r2SCAN predicts that the (010) face of Na3LiWO5 (sodium lithium tungsten oxide) [No. 2] (11.4 Å thick layer) has an electron affinity of 0.97 eV.
r2SCAN gives zinc-site aluminum (next to 10 Zn) in Mg-Hf-Zn compound MgHfZn11 [No. 2] (1/22 substitution) a lattice constant a of 5.285 Å, a lattice constant b of 6.580 Å, a lattice constant c of 6.683 Å, a mean distance from the doped site to its 10 nearest neighbours of 2.637 Å and a change in volume per atom of 0.602 %.
TPSSh predicts that wolframite-type scandium tantalate has a computed widest gap near the Fermi level of 5.195 eV and a computed gap between filled and empty levels of 5.195 eV.
OFR2 predicts that magnesium-site antimony in wurtzite-stannite MgCu2SiS4 (1/4 substitution) has a net spin moment of the cell of 0.996 μB and a largest spin moment on one atom of 0.295 μB.
optB88-vdW predicts that a sheet of PdN2O6 [P21/c] (2 layers) has an electron affinity of 5.61 eV.
HSE06 predicts that the (010) face of Pt-Ni-Cu compound PtNiCu6 [No. 12] (9.1 Å thick layer) (remark: doubtful: it includes the strain energy of another functional's geometry) has a surface energy of 1.58 J/m².
r2SCAN+rVV10 predicts that the (010) face of Au-In-Sn compound Au6In2Sn [No. 12] (8.0 Å thick layer) (remark: doubtful: it includes the strain energy of another functional's geometry) has a surface energy of 0.58 J/m².
SevenNet-0 (machine-learned potential) predicts that titanium-site manganese (site 2 of 2) in Ti-Ag-Al compound Ti2AgAl3 [No. 156] (1/8 substitution) has a substitution energy of 0.18 eV.
r2SCAN+D3(BJ) predicts that Br substituting for Te (site 2 of 2) in Pt3Se4Te2 [R3] (1 in 8) has a lattice constant a of 6.638 Å, a lattice constant c of 15.66 Å, a mean distance from the doped site to its 3 nearest neighbours of 2.646 Å and a change in volume per atom of 0.381 %.
PBEsol gives the Fe-Pt compound FePt4 [No. 166] a net magnetic moment of 0.71 μB per atom.
LDA predicts that neutral hydrogen at an interstitial site in La8As3PSe4 [No. 166] (supercell of 32 atoms) has a density of states within about 0.4 eV of the Fermi level of 0.413 states/eV per atom.
HSE06 predicts that the neutral manganese vacancy in Mg2MnSe3 (magnesium manganese selenide) [No. 8] (supercell of 30 atoms) (remark: not the ground state) has a computed widest gap near the Fermi level of 2.277 eV, a net spin moment of the cell of 18 μB and a largest spin moment on one atom of 4.470 μB.
GW (G0W0 from r2SCAN) gives HCuTlSO5 [No. 11] a computed gap between filled and empty levels of 4.454 eV.
PBEsol gives Ca3Ga2Ge2 [Immm] a lowest optical phonon at the zone centre (negative if imaginary) of 64.53 cm⁻¹.
r2SCAN+rVV10 gives the neutral nitrogen vacancy (next to 4 Nb and 2 Ti) in Ti2NbCN2 [No. 107] (supercell of 54 atoms) a density of states within about 0.4 eV of the Fermi level of 0.346 states/eV per atom.
r2SCAN gives vanadium-site indium in monoclinic lanthanum vanadate (x_In = 12.5%) (remark: doubtful) a computed widest gap near the Fermi level of 2.168 eV. In the lab, undoped LaVO4 (monoclinic monazite, P21/c) shows a band gap of 3.5 eV (powder).